DFT results

* AlBiFe2O6 (#146), on the lattice of TiBiFe2O6: DFT-PBEsol net magnetic moment 0.00 μB per atom
* cubic PbHfO3 (#221): DFT-PBE lattice constant a 4.153 Å, density 10.06 g/cm³, mean distance to the nearest neighbour 2.248 Å, shortest distance from Pb to another atom 2.936 Å
* GeSi5C6 (#156), +3% uniaxial strain along [11-20]: GFN1-xTB (tight binding) volume 11.6 Å³ per atom
* CdHgZn2S4 (#156), -3% biaxial strain in the (0001) plane: DFT-PBEsol hole mass (harmonic mean over directions) 0.263 m_e
* hcp Hf (#194), +0.75% biaxial strain in the (10-10) plane: DFT-PBEsol lowest optical phonon at the zone centre (negative if imaginary) 78.14 cm⁻¹
* ilmenite NaSbO3 (#148), +2.4% biaxial strain in the (0001) plane: SCAN computed smallest direct gap 2.848 eV [measured: unstrained NaSbO3 (ilmenite, R-3): band gap = 3.6 eV]
* GeSi3 (R3m), -0.75% biaxial strain in the (0001) plane: GFN1-xTB (tight binding) computed band gap 0.27 eV
* LiBaB3S6 (#9), +3% biaxial strain in the (001) plane: HSE06@PBE computed smallest direct gap 4.003 eV
* wurtzite SiC, started as wurtzite: PBEsol+D3(BJ) volume 10.3 Å³ per atom [measured: volume = 10.34 Å³/atom (diffraction)]
* Ca2TiSnO6 (P4/mmm): DFT-PBEsol (remark: doubtful) mean electron effective mass 0.62 electron masses
* PbZnSeTe (#160): DFT-PBEsol density 7.855 g/cm³, mean distance to the nearest neighbour 2.836 Å, lattice constant a 4.128 Å, lattice constant c 20.59 Å, mean distance from the Zn site to its 6 nearest neighbours 2.784 Å
* MgCdC12 (P6/mmm): DFT-PBEsol (remark: doubtful) lattice constant c 10.38 Å, mean distance from the Mg site to its 12 nearest neighbours 2.354 Å
* GeSe2 (#164): rev-vdW-DF2 volume 22.9 Å³ per atom
* In2AsN (#115), -1% biaxial strain in the (001) plane: DFT-r2SCAN energy relative to the unstrained cell 1.513 meV/atom, mean in-plane stress, positive in tension -0.991 GPa
* ZnCd2S2Se (#156): DFT-HSE06 computed band gap 2.07 eV
* In5AlP6 (#115), at 6 GPa: DFT (LDA) mean electron effective mass 0.10 electron masses